ScCoAlGa (space group Cmc2₁) by DFT-HSE06 -> electronic DOS in a window of about ±0.2 eV centered on the Fermi energy 0.492 states/eV per atom
hexagonal diamond silicon, [0001]–[11̄00] shear strain: +0.75% by GFN1-xTB (tight binding) -> direction-averaged hole mass mh (harmonic mean) 0.379 m0, elastic strain energy 0.134 meV/atom, shearing stress 0.260 GPa [measured: unstrained Si (phase not stated): hole mass = 0.16 m_e (smallest effective mass)]
CoP2O6 (space group P-31m) by SevenNet-l3i5 (machine-learned potential) (remark: not the ground state) -> atomic volume 8.7 Å³/atom [measured: CoP2O6 (C2/c): volume = 11.84 Å³/atom (diffraction)]
Ta₂Co₂Ag (space group P4/mbm) by DFT-HSE06 -> calculated E_gap 0.00 eV
MgSc₄Al₅ (space group P4/mmm), (001) plane strained biaxially by +3%, remaining dimensions unchanged by optB86b-vdW -> electronic DOS in a window of about ±0.2 eV centered on the Fermi energy 0.617 states/eV per atom
ordered Ag₂Si₀.₅Ge₀.₅S₃ (space group P1), +1% axial strain in the [100] direction by DFT-HSE06 -> calculated E_gap 1.97 eV
Rb2YBiS4 (space group P2/m) by DFT-PBEsol -> bulk elastic modulus 44 GPa
ZrPd2Co (space group P4/mmm) by PBEsol+DMFT -> calculated E_gap 0.00 eV
C₈H₁₈N₂O₄ (space group C2/m), at 2 GPa by r2SCAN+D3(BJ) (remark: doubtful) -> direction-averaged hole mass mh (harmonic mean) 3.661 m0
NiPd₃ (space group P4/nmm) by EAM (force field) (remark: without LO-TO splitting) -> top zone-centre optical mode 257 cm-1
LaTiNbO₆ (space group P3̄1c) by TM -> atomic volume 13.5 Å³/atom
IrNiAg₃Ru₂ (space group Cm) by SevenNet-l3i5 (machine-learned potential) -> atomic volume 15.3 Å³/atom
LaAlP₂O₆ (space group R3̄m) by DFT-PBEsol -> formation energy from the elements -2.65 eV/atom
Fe₆PtNi (space group P4/mmm), ordering with P4/mmm symmetry, 67% of pairs unlike by DFT-PBEsol (remark: doubtful) -> electronic DOS in a window of about ±0.4 eV centered on the Fermi energy 0.934 states/eV per atom
Ge₂SnS₂Te (space group P3m1) by TASK -> conduction-band effective mass 0.23 m0
CaCu2TiS4 (space group I222), at 3 GPa by DFT-PBEsol -> atomic volume 17.7 Å³/atom